Computed values

PBEsol0 gives germanium monosulfide (R3m) (uniaxially strained by +2% along [0001]) (remark: doubtful: the step to a band edge, which was taken from another method's bands, may not hold here) a calculated direct band gap of 0.924 eV. Measurements on unstrained GeS (Pnma) find a smallest direct gap of 1.6 eV (single crystal, room-temperature absorption).
HSEsol gives a sheet of MoWS4 a calculated direct band gap of 2.280 eV.